PET-OMat-S (machine-learned potential) run on SrZrPt2 in P4/mmm finished: lowest Γ-point phonon frequency excluding acoustic modes (imaginary reported as negative) = 68.87 cm^-1
DFT-PBEsol run on ordered Sc₀.₅Al₀.₅N in R3̄m, 5 GPa finished: lowest Γ-point phonon frequency excluding acoustic modes (imaginary reported as negative) = 228.8 cm^-1, isotropic average of the lattice thermal conductivity tensor at room temperature = 33.62 W/mK, κ_L (⊥ c, 300 K) = 33.94 W/mK, κ_L along the c axis at room temperature = 32.99 W/mK, isotopically pure lattice thermal conductivity κ_pure at room temperature, averaged over x, y and z = 33.63 W/mK
DFT-PBEsol run on Hf₂AgIn in P4/mmm finished: formation enthalpy = -0.12 eV atom⁻¹
DSH run on CaCdBr2 in R-3m finished: calculated minimum vertical band gap = 3.236 eV
DFT (LDA) run on RuCu₂Al₂ in P3m1 finished: near-Fermi-level density of states (DOS, window half-width ≈ 0.2 eV) = 0.436 states/eV per atom
DFT-PBEsol run on Cd₂HgSeTe₂ in Imm2 (remark: doubtful: the gap is so narrow that the bands may be crossed or inverted) finished: calculated minimum vertical band gap = 0.051 eV
DFT-PBEsol run on TaVSn₂ in I4mm (remark: without LO-TO splitting) finished: maximum zone-center phonon frequency (no LO-TO splitting) = 224 cm^-1
DFT (r2SCAN) run on zinc-blende HgSe, -1% uniaxial strain parallel to [111] finished: energy difference ΔE with respect to the unstrained lattice = 0.481 meV/atom, longitudinal stress in uniaxial tension (+) or compression (−) = -0.532 GPa
DFT (r2SCAN) run on MgCd3SeTe3 in P3m1, +1.5% uniaxial strain along [11-20], other dimensions held (remark: without LO-TO splitting) finished: maximum zone-center phonon frequency (no LO-TO splitting) = 258 cm^-1
PET-OMAD-S (machine-learned potential) run on Ti₂ZnGe₃ in Amm2, -1% (100) biaxial strain (remark: without LO-TO splitting) finished: maximum zone-center phonon frequency (no LO-TO splitting) = 310 cm^-1
PET-OMat-S (machine-learned potential) run on Ba₂Cu₂CoO₂Se₂ in I4/mmm (remark: doubtful: it relaxed to a cell whose proportions differ from the given one's by over 8%) finished: mean atomic volume = 18.9 Å3/atom
hybrid DFT (HSE06) run on ordered In₀.₂₅Ga₀.₇₅P in R3m, at the lattice parameters of InGa₃As₄ finished: calculated energy gap = 1.23 eV
hybrid DFT (HSE06) run on MgSnAsP in I212121, on the lattice of MgGeAsP finished: calculated minimum vertical band gap = 1.702 eV
DFT (r2SCAN) run on ordered Zr₀.₅Hf₀.₅Ru in Fm3̄m, at the lattice parameters of ZrNbRu₂ finished: electrical resistivity at 300 K = 6.0 μΩ cm
AM05 run on A15 W3Si in Pm-3n finished: mean atomic volume = 14.5 Å3/atom
hybrid DFT (HSE06) run on CaFe₂Al₃ in P4/mmm, [110], [001] shear strain component = +2.25% finished: lowest Γ-point phonon frequency excluding acoustic modes (imaginary reported as negative) = 107.0 cm^-1
DFT (r2SCAN) run on AlBP₂ in P4̄m2, -0.5% uniaxial strain parallel to [110] finished: energy difference ΔE with respect to the unstrained lattice = 0.184 meV/atom, longitudinal stress in uniaxial tension (+) or compression (−) = -0.698 GPa
DFT-PBEsol run on 1T-PdSe₂ finished: mean atomic volume = 19.2 Å3/atom; vs measured: PdSe2 (Pbca): volume = 21.20 Å³/atom (diffraction)
DD-r2SCANH run on CsK₂Br₃ in P3̄m1 finished: calculated energy gap = 7.46 eV
DFT (r2SCAN) run on ZrVW₂N₂ in Amm2, at the lattice parameters of ZrTiW₂N₂ finished: near-Fermi-level density of states (DOS, window half-width ≈ 0.2 eV) = 0.619 states/eV per atom, intraband plasma frequency ω_p (isotropic average) = 3.590 eV, bulk resistivity × MFP, directional mean = 13.06 10⁻¹⁶ Ω m²
DFT (r2SCAN) run on VGa in Cmcm, +0.75% (001) biaxial strain finished: mean atomic volume = 14.0 Å3/atom
hybrid DFT (HSE06) run on YTiInGa in F4̄3m, at the lattice parameters of YScInGa finished: calculated energy gap = 0.00 eV
optB86b-vdW run on SrCu₂O₂ in I4₁/amd, -1% uniaxial strain parallel to [001] finished: calculated minimum vertical band gap = 1.905 eV; vs measured: unstrained SrCu2O2 (I41/amd): band gap = 3.3 eV
hybrid DFT (HSE06) run on cubic SrF₂ in Fm3̄m, [001], [110] shear strain component = +1.5% finished: calculated energy gap = 8.99 eV